{"formula": "Mg2HgZn2S5", "sg": "R3m", "xc": "DFT (r2SCAN)", "calculated minimum direct energy gap [eV]": 1.612}
{"formula": "CsH₂I", "sg": "#59", "xc": "DFT (LDA)", "calculated minimum direct energy gap [eV]": 4.267}
{"formula": "MgPbSeS", "sg": "#1", "xc": "HISS", "calculated minimum direct energy gap [eV]": 2.702, "hole effective mass m_h* harmonically averaged over directions [mₑ]": 0.764}
{"formula": "ZrIrSb", "sg": "F-43m", "xc": "HSE12", "calculated minimum direct energy gap [eV]": 2.700, "measured": "smallest direct gap = 1.9 eV (powder, diffuse reflectance)"}
{"formula": "YScO₄", "sg": "#8", "case": "biaxial ε_∥ = -1%, (010) plane", "xc": "r2SCANh", "calculated minimum direct energy gap [eV]": 5.268}
{"formula": "CaO₃", "sg": "#41", "case": "under biaxial strain of +1.5% in the (001) plane, other dimensions fixed", "xc": "DFT (PBEsol)", "calculated minimum direct energy gap [eV]": 2.335}
{"formula": "RbMgAgTe₂", "sg": "#119", "case": "-0.5% axial strain in the [001] direction", "xc": "hybrid DFT (HSE06)", "calculated minimum direct energy gap [eV]": 2.382}
{"formula": "Cu₃NbS₃Se", "sg": "#160", "xc": "DFT (r2SCAN)", "calculated minimum direct energy gap [eV]": 2.179}
{"formula": "PH₂F₃", "sg": "#63", "case": "external pressure of 1.5 GPa", "xc": "HSE06+D3", "calculated minimum direct energy gap [eV]": 8.479}
{"formula": "LiGaSSe", "sg": "I212121", "case": "-2% biaxial strain in the (010) plane", "xc": "hybrid DFT (HSE06)", "calculated minimum direct energy gap [eV]": 3.717, "E(ε) − E(0) [meV per atom]": 3.790, "⟨σ_∥⟩ (tension positive) [GPa]": -1.435}
{"formula": "ordered NaMg₀.₅Hg₀.₅F₃", "sg": "#146", "xc": "GW (G0W0@PBE)", "calculated minimum direct energy gap [eV]": 6.108}
{"formula": "Cd₅HgTe₆", "sg": "#156", "xc": "r2SCAN+D4", "calculated minimum direct energy gap [eV]": 0.682}